Formula & Symmetry & Case & Theory & Remark & Result & measured \\
\hline
GaAl$_2$As$_3$ & C222 & - & MS2 & - & direction-averaged hole mass m$_h$ (harmonic mean) 0.232 m₀ & - \\
Na$_3$Ba$_3$AsSb$_2$ & P-62m & - & r²SCAN+D4+SOC & - & direction-averaged hole mass m$_h$ (harmonic mean) 0.306 m₀ & - \\
SrGa$_2$O$_4$ (strontium gallate) & Fd-3m & - & r²SCAN & - & direction-averaged hole mass m$_h$ (harmonic mean) 2.699 m₀ & - \\
Pb$_4$CdS$_3$Se$_2$ & I4mm & - & r²SCAN & - & direction-averaged hole mass m$_h$ (harmonic mean) 0.249 m₀ & - \\
Cs$_3$SO$_4$F & P-43m & - & PBEsol & doubtful & direction-averaged hole mass m$_h$ (harmonic mean) 2.564 m₀ & - \\
Pb$_2$AlTaO$_6$ & Fm-3m & - & revTPSS & - & direction-averaged hole mass m$_h$ (harmonic mean) 0.429 m₀ & - \\
YGaN$_2$ & R3m & - & MS1 & - & direction-averaged hole mass m$_h$ (harmonic mean) 0.477 m₀ & - \\
SrY$_2$O$_4$ (strontium yttrium oxide) & Fd-3m & - & GAM & - & direction-averaged hole mass m$_h$ (harmonic mean) 1.631 m₀; polycrystalline shear modulus in the Voigt-Reuss-Hill approximation 42.42 GPa; aggregate Young's modulus Y (VRH) 112.1 GPa; elastic stiffness constant C$_{11}$ 142.0 GPa; elastic stiffness constant C$_{12}$ 85.34 GPa; elastic stiffness constant C$_{44}$ 55.63 GPa & SrY2O4 (CaFe2O4 type, orthorhombic, Pnma): Young's modulus = 162 GPa (ceramic, 298 K, about 99% dense, ultrasonic pulse-echo); SrY2O4 (Pnma): shear modulus = 64 GPa (polycrystal, 99% dense, ultrasonic pulse-echo) \\
Sr$_2$ScO$_3$H & I4mm & - & r²SCAN & - & direction-averaged hole mass m$_h$ (harmonic mean) 1.690 m₀ & - \\
ZnIn2Se4 & P-42m & - & LDA & - & direction-averaged hole mass m$_h$ (harmonic mean) 0.242 m₀; polycrystalline shear modulus in the Voigt-Reuss-Hill approximation 21.92 GPa; aggregate Young's modulus Y (VRH) 57.01 GPa; elastic stiffness constant C$_{11}$ 64.48 GPa; elastic stiffness constant C$_{12}$ 37.49 GPa & - \\
BaZn$_2$P$_2$ & P-3m1 & constrained to the SrZn$_2$P$_2$ lattice & PBEsol & - & direction-averaged hole mass m$_h$ (harmonic mean) 0.232 m₀ & - \\
CuNO3 & R-3c & - & AM05 & - & direction-averaged hole mass m$_h$ (harmonic mean) 3.452 m₀ & - \\